Formula; Symmetry; System; Method; Remark; Result; experiment
pair of neutral In and Cs atoms in vacuum; -; lowest electronic state found, interaction energy divided by the bare nuclear Coulomb repulsion; scalar-relativistic r2SCAN; not checked against measurements; "screening function of the repulsive pair potential at 0.8 Å 0.0157; screening function of the repulsive pair potential at 0.9 Å 0.0112; screening function of the repulsive pair potential at 1 Å 0.00795; screening function of the repulsive pair potential at 1.1 Å 0.00568; screening function of the repulsive pair potential at 1.2 Å 0.00413; screening function of the repulsive pair potential at 1.3 Å 0.00306"; -
amorphous TiO2 film surface with an areal OH density of 4.1/nm²; -; "reaction [C5H5N]H* + HfCl4 → [C5H5N]HfCl3* + HCl at a full inhibitor layer of pyridine (bound by pyridine + H* → C5H6N*; 1.4 per nm²), less one molecule per cell,, lateral cell area: 1.46 nm²"; optB88-vdW//r2SCAN+rVV10; "not checked against measurements; one patch of a glass that a learned potential made"; "transition-state energy referenced to the reactants at infinite separation 0.44 eV; energy barrier with respect to the adsorbed state 2.73 eV; reaction energy to the fully separated products, referenced to the separated reactants -0.14 eV"; -
perovskite-type SrTiO3 with 2 Nd and 1 vacancy, both on the Sr sublattice, per 4 formula units; -; stress-free monoclinic cell (Cm), most stable ordering examined, a ≤ b ≤ c in pseudocubic notation, constant-strain values for one domain at 0 K; GGA-PBEsol; "the same calculation in r2SCAN+rVV10 missed its lab check; the cell is polar, so this may be a frozen ferroelectric's response; omits the quantum motion that keeps real SrTiO3 non-polar"; "secant permittivity along a between ±1 MV/cm 168; field-induced polarization along a at 1 MV/cm 14.79 μC/cm2; energy storage density at 1 MV/cm along the a axis 5.28 J/cm³"; -
gas-phase reaction GeMe4 + HF → GeMe3F + CH4; -; -; ωB97M(2)//PBE0-D3(BJ); "not checked against measurements; the barrier from the reactants' complex may be much higher"; H_TS − ΣH(separated reactants) at 298 K, one step 149.0 kJ mol⁻¹; -
monoclinic ZrO2; P21/c; F on O's site next to a vacancy of O, charge 0, spin 1/2, on the O site with 4 Zr at a mean 2.21 Å and the O site with 3 Zr at a mean 2.09 Å, about C1 symmetry, nucleus: Zr with 7 O at 2.04 to 2.29 Å, 5.81 Å from the atom with the most spin; HSE; not checked against measurements; "quadrupole interaction constant eQV_zz/h for zirconium-91 -24.1 MHz; η_Q 0.12"; -
loss of one H atom from adsorbed SiH2Cl2 to the Rh(211) surface, leaving SiHCl2* and H*; -; -; rev-vdW-DF2; "this method missed its lab check; it probably has a faster way to split; the saddle is mainly another motion than the bond's breaking; further bonds break past the saddle"; "activation energy (E_a) relative to the adsorbed reactant state 0.09 eV; apparent activation barrier, referenced to the gas-phase reactant -0.80 eV"; -
β-Si3N4(0001) termination carrying 6.0 NH2 + 6.0 NH per nm²; -; "N atom (in C4H13N2Si; bonded to 2 C and Si; one of 2 alike) of the adsorbed product of the step N-H* + SiH(NMe2)3 → N-SiH(NMe2)2* + HNMe2, θ = 0.67 nm⁻²"; PBEsol ΔSCF on r2SCAN+rVV10 geometries; "its lab check passed, but had no case like this; the product may have lower forms"; "N 1s BE (vs. E_vac of the adsorbate-free surface, one-point calibration to experiment) 402.78 eV; nitrogen 1s core-electron binding energy shift (ΔCEBE) from the same level in the substrate 2.23 eV"; -
gaseous BBr2BBr; -; -; ωB97M-V//ωB97X-D3(BJ); not checked against measurements; adiabatic ionization energy (AIE) 7.44 eV; -
ZnMe2 adsorbed on Si(100)-(2×1), with one H on each dimer atom; -; coverage 0.85 per nm², reacted: split into ZnCH3 (on Si) and CH3 (on Si), 1 Zn-C bond opened; ωB97M-V//r2SCAN+rVV10; "not checked against measurements; other products may be lower"; reactive adsorption energy E_ads vs. gas-phase adsorbate (more negative = stronger binding) -0.67 eV; -
pair of neutral O and Os atoms in vacuum; -; lowest electronic state found, head-on collision, vs. center-of-mass energy; scalar-relativistic MP2; not checked against measurements; "closest-approach distance at 300 eV 0.678 Å; closest-approach distance at 1000 eV 0.4822 Å; closest-approach distance at 3000 eV 0.3279 Å"; -
In-Ga-O in the amorphous phase (In:Ga at. ratio 2:1); -; "O atom (bonded to 1 In and 2 Ga; 3.30 Å from the defect) at an O vacancy holding one H (charge -1; as H on metal; the missing O was bonded to 2 In and 1 Ga; nearest metals In at 1.4 Å, In at 1.9 Å, Ga at 2.2 Å, In at 3.4 Å and In at 3.4 Å)"; r²SCAN; "not checked against measurements; a learned potential made the glass; metals trap two of the electrons, and in HSE06 such forms are almost never as stable as charge +1; without the cell's charged background, about 0.2 eV higher per unit of positive charge; with the core hole its sign may differ"; "O 1s binding energy shift without final-state effects, relative to the O average in the defect-free film 0.04 eV; initial-state ΔBE(O 1s) vs. the same atom without the defect -0.03 eV"; -
the reaction Al(CH3)2ClF* + IrF5* → Ir(CH3)F5* + Al(CH3)ClF* on Al/Ir-terminated IrAl(110); -; -; harmonic transition-state theory on rev-vdW-DF2; "this method missed its lab check on barriers; only an estimate, as no saddle converged"; "log10 of the forward rate coefficient in s⁻¹ per surface site at 200 °C, for unit coverages of the reactants -3.0; log10 of the forward rate coefficient in s⁻¹ per surface site at 300 °C, for unit coverages of the reactants 0.1; log10 of the forward rate coefficient in s⁻¹ per surface site at 400 °C, for unit coverages of the reactants 2.3; lg(k_rev/s⁻¹) at 300 °C, site-normalised, unit coverages 3.9"; -
As_Co defect 0.2 Å beneath the Al/Co-terminated (110) surface of CoAl; -; As displaced from the lattice site after relaxation; BEEF-vdW on rescaled rev-vdW-DF2 geometries; the same calculation in rev-vdW-DF2 missed its lab check on pure metals; "reaction energy for substituting As for Co, consuming AsH3(g) and releasing 3/2 H2(g) and ferromagnetic Co(s) -0.78 eV; segregation energy E_seg with respect to the same type of site at a depth of 4.1 Å (negative if this site is favoured) -3.14 eV"; -
a-In–Ga–Zn–O with cation ratio In:Ga:Zn = 2:1:1; -; "O atom (bonded to 1 In, 1 Ga and 1 Zn; to 2 In, 1 Ga and 1 Zn without the defect; 1.93 Å from the defect) at an O vacancy holding two H (charge +2; as one H on metal and a hydroxyl; the missing O was bonded to 2 In and 2 Zn; nearest metals Zn at 1.9 Å, In at 2.2 Å, In at 2.2 Å, Zn at 2.6 Å and Zn at 3.5 Å)"; r²SCAN; "such values missed their lab check; a learned potential made the glass; the sign means little, as η is near 1"; "¹⁷O QCC (C_Q) -3.50 MHz; asymmetry parameter η of the electric field gradient tensor 0.96"; -
L21 AlHfCu2; -; orientation-averaged, single crystal, diffuse surface scattering (p = 0); r2SCAN + a Boltzmann size-effect model; "not checked against measurements; its bulk resistivity comes from a calculation that missed its lab check"; "295 K resistivity of a square nanowire, 5 nm × 5 nm cross-section 36.5 μΩ-cm; 295 K resistivity of a square nanowire, 10 nm × 10 nm cross-section 24.3 μΩ-cm; 295 K resistivity of a square nanowire, 20 nm × 20 nm cross-section 18.3 μΩ-cm; 295 K resistivity of a square nanowire, 50 nm × 50 nm cross-section 14.9 μΩ-cm"; -
Si–N bond cleavage by aqueous HF2⁻ in the silicon nitride cluster model Si(NHSiH3)3-NH2; -; associative pathway, 3 additional explicit waters, etchant concentration 1 mol/L; LC-ωPBE-D3(BJ)/SMD//B3LYP-D4; this method missed its lab check; "Gibbs free energy of the reactant complex relative to the separated reactants at 25 °C 16.2 kJ mol⁻¹; G(TS1) − G(separated reactants) for Si–F formation at 25 °C 40.5 kJ mol⁻¹; ΔG_IM relative to the sum of the isolated reactants (adduct intermediate, T = 25 °C) -26.9 kJ mol⁻¹; ΔG_TS2 relative to the free reactants (Si-N breaking, T = 25 °C) 4.2 kJ mol⁻¹; G_rel of the product complex (25 °C, reference: infinitely separated reactants) -39.2 kJ mol⁻¹"; -
SiC; F-43m; 1/6[11-2](111) slip, glide set, ε_xx = ε_yy = −2% with z along the slip-plane normal; r²SCAN; -; magnitude of the slip displacement vector 1.743 Å; -
ScAl3; Pm-3m; -; r²SCAN; -; E_f -0.49 eV per atom; formation enthalpy -174 kJ/mol (L12 ordered cubic, 300 K)
amorphous InGaZnO4; -; Ga atom (bonded to 4 O at 1.81 to 1.91 Å), defect-free, quenched sample 4; HSE06 on r2SCAN geometries; "such values missed their lab check; a learned potential made the glass"; ⁷¹Ga quadrupole coupling constant (C_Q) -13.3 MHz; -
a single Ir adatom at a close-packed step of W(110); -; -; RPBE; -; relative energy of the lower-edge step site (terrace = 0) -0.059 eV; -
amorphous HfO2 film surface with an areal OH density of 6.7/nm²; -; "reaction O-H* + HfCp(NMe2)3 → O-Hf(C5H5)(NMe2)2* + HNMe2 (HfCp(NMe2)3 = (cyclopentadienyl)tris(dimethylamido)hafnium) at a full inhibitor layer of butyltrihydroxysilane (bound by Si(nBu)(OH)3 + OH* → SiC4H11O3* + H2O; 4.2 per nm²), less one molecule per cell,, 1.19 nm² surface unit cell, gas-phase pressure of 10 Pa"; transition-state theory on r2SCAN+rVV10; "not checked against measurements; a lower path may exist; from a constrained structure, not a true saddle; one patch of a glass that a learned potential made; the reference layer relaxed to a lower form; with estimated vibrations"; "log₁₀ of the Arrhenius prefactor for the surface reaction starting from the adsorbed state, in s⁻¹, at 250 °C 8.1; log k (base 10, k in s⁻¹) for the surface reaction from the adsorbed state at 250 °C -34.0"; -
two-layer SnS2 with antiparallel alignment and atomic planes ordered AbC AcB from bottom to top; -; biaxial strain of -4%, stacking sequence read from the bottom up, capital letters denote anions; r2SCAN+rVV10; not checked against measurements; "VBM with respect to the top-side vacuum level (at 0.23 of the way from Γ to M) -6.704 eV; layer 1 contribution to the VBM (layers counted from the bottom) 50 %; layer 2 contribution to the VBM (layers counted from the bottom) 50 %; conduction band edge at M with respect to the vacuum level above the slab -5.018 eV; contribution of layer 1 from the bottom to the conduction band minimum 42 %; contribution of layer 2 from the bottom to the conduction band minimum 58 %"; -
the aqueous cleavage of the Si-O bond of Si(CH3)2-O in the ring Si(CH3)2O(SiH2O)2 (a cluster model of a low-k organosilicate) by water; -; 3 further explicit waters, in pure water, direct path with no adduct; ωB97M-V/SMD//B3LYP-D4; "this method missed its lab check; the change with temperature is unreliable"; "Gibbs free energy of activation ΔG‡ at 80 °C for the greatest climb from the reactants or any previously reached minimum 140.7 kJ mol⁻¹; log10 of the per-bond transition state theory rate in s⁻¹ at 80 °C in pure H2O -7.9; Gibbs free energy of activation ΔG‡ at 160 °C for the greatest climb from the reactants or any previously reached minimum 154.1 kJ mol⁻¹; log10 of the per-bond transition state theory rate in s⁻¹ at 160 °C in pure H2O -5.6"; -
aqueous species LaCl(OH)(H2O)7⁺; -; capped square antiprismatic, singlet; B3LYP-D4/C-PCM with no outer waters; -; "distance from the most positive H to its bonded O atom 0.970 Å; ZPE 469.1 kJ mol⁻¹; coordination number of La 9"; -